Computed values

In the lab, Fe3O4 (Fd-3m) at ambient pressure shows a volume of 10.56 Å³/atom (diffraction). At the DFT-PBEsol level, magnetite (Fe3O4) (at 15 gigapascals) (remark: doubtful: the run may have ended in a false, metastable or unconverged electronic or spin state) shows an average volume per atom of 8.8 Å³ per atom.
At the optB86b-vdW level, MoVIr2 (P4/mmm) shows an electronic density of states near the Fermi level (within about 0.2 eV) of 0.918 states/eV per atom and an average Fermi velocity of 4.441 10⁵ m/s.